Computed values

Task: estimate the r2SCAN+U+rVV10 result for GaMoO3 (space group P21/m).
Answer: bulk modulus B_0 115 GPa

Q: What does DFT-r2SCAN give for CuZr2S4 (space group Fd-3m)?
A: The bulk modulus B_0 is 94 GPa.

Task: estimate the r2SCAN+rVV10 result for Cu2BeSiS4 (space group I-42m).
Answer: bulk modulus B_0 97 GPa

Q: What does r2SCAN+rVV10 give for beta-diarsenic tritelluride?
A: The bulk modulus B_0 is 34 GPa.
Experiment gives it a bulk modulus of 37 GPa (295 K, synchrotron powder XRD in a diamond anvil cell).

Task: estimate the DFT-r2SCAN result for LaCu5Si3 (space group Cmcm).
Answer: bulk modulus B_0 124 GPa

Task: estimate the DFT-r2SCAN result for Bi3SbO7 (space group P-1).
Answer: bulk modulus B_0 83 GPa

Task: estimate the r2SCAN+rVV10 result for Mn3FeGe2 (space group Amm2).
Answer: bulk modulus B_0 100 GPa

Task: estimate the r2SCAN+rVV10 result for CoHPO3·H2O (space group Pca21).
Answer: bulk modulus B_0 54 GPa

Task: estimate the DFT-r2SCAN result for SrTi2O5 (space group Pmmn).
Answer: bulk modulus B_0 64 GPa

Q: What does r2SCAN+U give for weberite-type Ag2NiCrF7?
A: The bulk modulus B_0 is 88 GPa.

Task: estimate the r2SCAN+rVV10 result for Cd4ZnTe5 (space group R3m).
Answer: bulk modulus B_0 44 GPa

Task: estimate the DFT-r2SCAN result for α-anhydrous beryllium sulfate.
Answer: bulk modulus B_0 36 GPa